HfFeBC [P4/nmm] | LDA (remark: not the ground state) | net magnetic moment 0.29 μB per atom
Ru7Ir [P4/mmm] | r²SCAN | net magnetic moment 0.86 μB per atom
TiMoTaO6 [P-31c] | HSE | net magnetic moment 0.33 μB per atom
C10H24N2NiO6 [C2] | SCAN | net magnetic moment 0.05 μB per atom
Mn2FeAs [F-43m], -0.5% strain applied along the [111] axis | GGA-PBEsol | net magnetic moment 0.75 μB per atom
FePtCo14 [Amm2] | GGA-PBEsol | net magnetic moment 1.58 μB per atom
CrRh2Te4 [C2/m], -3% biaxial strain in the (100) plane | BEEF-vdW | net magnetic moment 0.39 μB per atom
cubic perovskite TlMnCl3 [Pm-3m] | DD-RSH-CAM | net magnetic moment 0.00 μB per atom
hexagonal FeGe, +2.4% strain applied along the [11-20] axis | AM05 | net magnetic moment 0.62 μB per atom [expt.: unstrained FeGe (B20, P213): saturation moment per atom 0.5 μB (bulk, field-saturated helimagnet)]
BaCoSeSO8 [Cm], spins parallel | GGA-PBEsol | net magnetic moment 0.25 μB per atom
CsCrTe2 [R3m], +1% biaxial strain parallel to (0001) | PBEsol+SOC | net magnetic moment 0.75 μB per atom
YFe2 [Fd-3m] | HISS | net magnetic moment 1.20 μB per atom [expt.: saturation moment per atom 1 μB (10 K, saturation magnetisation)]
GdMn2Si2 [I4/mmm], +0.8% biaxial strain in the (001) plane | PBEsol+SOC | net magnetic moment 2.06 μB per atom [expt.: unstrained GdMn2Si2 (tetragonal ThCr2Si2-type, I4/mmm): saturation moment per atom 0.9 μB (5 K, vibrating sample magnetometry)]
Co3Pd5 [P4/mmm], -3% biaxial strain in the (001) plane | LDA | net magnetic moment 0.88 μB per atom
Pt7Ni2 [P-31m], FM | GGA-PBEsol | net magnetic moment 0.35 μB per atom
Ba2FeTaO6 [P4/mmm], under biaxial strain of +1.6% in the (001) plane, other dimensions fixed | HSE12s (remark: not the ground state) | net magnetic moment 0.50 μB per atom
CoPt [Pnma] | GGA-PBEsol | net magnetic moment 1.15 μB per atom [expt.: CoPt (tetragonal, P4/mmm): saturation moment per atom 1.18 μB (low temperature)]
ReCl6 [P-31m] | r2SCAN+rVV10 | net magnetic moment 0.14 μB per atom
Mn4CoAl5 [P4/mmm], under biaxial strain of +1% in the (001) plane, other dimensions fixed | r²SCAN | net magnetic moment 1.07 μB per atom
Mn3HgS4 [Pmm2] | PBEsol+SOC (remark: not the ground state) | net magnetic moment 1.87 μB per atom
CeFe3B2 [P6/mmm] | GGA-PBEsol | net magnetic moment 0.08 μB per atom
MnCd2Bi3S6 [C2/m], in the unit cell of MnCo2Bi3S6 | r²SCAN | net magnetic moment 0.25 μB per atom
AgCo4Ni3 [P3m1] | HSEsol (remark: doubtful: the run may have ended in a false, metastable or unconverged electronic or spin state) | net magnetic moment 1.32 μB per atom
Pt2Co5Cu [Cmmm] | MS-B86bl | net magnetic moment 1.23 μB per atom
UNi2B2C [I4/mmm] | r²SCAN | net magnetic moment 0.00 μB per atom
Co2Cu2Al3 [I4mm] | MS-B86bl | net magnetic moment 0.15 μB per atom
TiPdHg2 [P4/mmm] | r2SCAN+SOC (remark: not the ground state) | net magnetic moment 0.49 μB per atom
C8H20AsLiO4 [C2/c], at 3 GPa | rVV10 | net magnetic moment 0.06 μB per atom
Na3PuO4 [Fmmm] | GGA-PBEsol | net magnetic moment 0.38 μB per atom
W6CoMn2Ni3 [P4mm] | r²SCAN | net magnetic moment 0.38 μB per atom
Ti4CoCu8Al3 [P4/mmm], under 16 GPa pressure | LDA | net magnetic moment 0.04 μB per atom
NaSr2Fe2N3 [Cc], on the lattice of NaBa2Fe2N3 | GGA-PBEsol | net magnetic moment 0.00 μB per atom